Calculated properties

Crystal; Space group; Case; Method; Volume [Å³/atom]; observed
rhombohedral double perovskite TaBiBa2O6; -; -; PET-OMat-S (machine-learned potential); 16.2; -
Al2In2PSb3; P3m1; -; r2SCANh; 29.6; -
ZnNi2Ga; Fm-3m; -; MS2; 11.6; -
PdNi2Al3; P4/mmm; -; DFT (r2SCAN); 12.6; -
PbSnBe2PAs3; P1; -; N12; 21.5; -
WNb3C3; R3m; -; r2SCAN+SOC; 12.1; -
AlCsH2; Cmcm; -; DFT-PBEsol; 22.8; -
CrReB2; Amm2; -; hybrid DFT (HSE06); 9.0; -
PbCdNa2O4; I-42m; -; MACE-MPA-0 (machine-learned potential); 17.5; -
Ti6Se5O; P-62m; -; hybrid DFT (HSE06); 15.6; -
gallium(II) sulfide; R-3m; under uniaxial strain of -0.5% in the [0001] direction; PET-OMat-S+D3(BJ) (machine-learned potential); 21.4; unstrained GaS (P63/mmc): volume 21.57 Å³/atom (diffraction)
VIr3; Pm-3m; -1.5% uniaxial strain along [001]; DFT (r2SCAN); 13.7; unstrained VIr3 (Pm-3m): volume 13.85 Å³/atom (diffraction)